Computed values

When rhombohedral ZnFe₂CrO₆ (R3) is calculated with r2SCAN+U, the ρ is 5.42 g/cc and the energy above the convex hull of competing phases is 91 meV per atom. We ran DFT (r2SCAN) on orthorhombic potassium ozonide (Imm2) and found that its volume per atom is 18.5 A^3/atom. Measurements on KO3 (I4/mcm) find a volume of 16.64 Å³/atom (253 K, diffraction). We ran r2SCAN+D4 on orthorhombic yttrium bromide (Fddd) and found that its ρ is 3.81 g/cc. Experiment gives YBr3 (FeCl3 type, R-3) a density of 3.95 g/cm³. When MgIn2S4 (P-3m1) is calculated with DFT (r2SCAN), the optical dielectric constant calculated with r2SCAN is 5.28. When monoclinic copper oxyselenite (C2/m) is calculated with DFT (r2SCAN), the volume per atom is 13.3 A^3/atom. We ran DFT (r2SCAN) on tetragonal KZn₄TlSb₄ (I4) and found that its computed Eg is 0.00 eV. When trigonal Mn₂TeO₆ (P3̄1m) is calculated with DFT (PBE), the computed Eg is 0.35 eV. When cubic Rb₂CeF₆ (Fm3̄m) is calculated with r2SCAN+U, the total magnetic moment per atom is 0.00 μB per atom.